Simulation summary

- zinc-blende Si0.5Ge0.5 (110) surface, slab thickness 9.9 Å, H-passivated: GLLB-SC computed band gap 1.7 eV [measured: Si0.5Ge0.5 (alloy, amorphous): optical gap 1.45 eV (film, hydrogenated a-Si,Ge:H, about 50 at.% Ge, glow discharge, Tauc plot)]
- CaH2O2 [P-3m1, #164], 2D slab, 1-layer slab: PBE0@PBE computed band gap 6.1 eV
- alpha-Sr2VO4 [I4/mmm], (001) surface, 6.3 Å film: DFT-PBEsol computed band gap 0.0 eV [measured: Sr2VO4 (I4/mmm): band gap 0.2 eV (film, optical conductivity)]
- ZrVSe4 [Pc]: DFT-PBEsol computed band gap 0.0 eV
- Sc2SeTe2, sheet: hybrid DFT (HSE06) computed band gap 1.3 eV
- ZrSSe [P63mc, #186], 2D slab, 1-layer slab: PBE+D3(BJ) computed band gap 0.9 eV [measured: bulk ZrSSe (alloy, P-3m1): band gap 1.32 eV (optical absorption)]
- alpha-quartz silicon dioxide (0001) surface [P3221, #154], 5.5 Å thick film: vdW-DF-cx computed band gap 3.5 eV [measured: SiO2 (P3221): optical gap 8.5 eV (the onset of absorption, not the exciton's peak, at 80 K, by optical absorption, on a single crystal)]
- copper tungsten sulfide [P-42m, #111], 2D slab, number of layers: 4: r2SCAN+D3(BJ) computed band gap 1.6 eV [measured: bulk Cu2WS4 (I-42m): band gap 2.1 eV (powder, diffuse reflectance)]